Computed values

Task: estimate the DFT-r2SCAN result for gamma-AlHO2 (No. 36) (remark: without LO-TO splitting).
Answer: highest zone-center phonon 3370 cm-1
Experimentally, it has a highest zone-centre phonon of 3290 cm⁻¹ (boehmite, orthorhombic, powder, 300 K, FTIR).

Q: What does DFT-r2SCAN give for the (041) face of AgLaPd4 (No. 65)?
A: The surface energy is 1.31 J/m2.

Task: estimate the DFT-r2SCAN result for the (211) face of HMgPt (No. 123).
Answer: work function 4.00 eV

Task: estimate the r2SCAN+rVV10 result for LiS2Sc (No. 156).
Answer: bulk modulus 57 GPa

Q: What does DFT-r2SCAN give for the (100) face of BiInLiNa (No. 129) (remark: perhaps lowered by a distortion)?
A: The surface energy is 0.35 J/m2.

Q: What does DFT-PBEsol give for NiAs-type ScTe (P63/mmc)?
A: The shear modulus is 38 GPa and the Young's modulus is 96 GPa.

Q: What does DFT-r2SCAN give for CSi (No. 166)?
A: The shear modulus is 195 GPa and the Young's modulus is 453 GPa.
Experimentally, CSi (α, P63mc) has a shear modulus of 200 GPa and a Young's modulus of 466 GPa (ceramic, sintered, Hexoloy).

Task: estimate the DFT-r2SCAN result for Li2NiSn (No. 216).
Answer: magnetic moment 0.00 μB/atom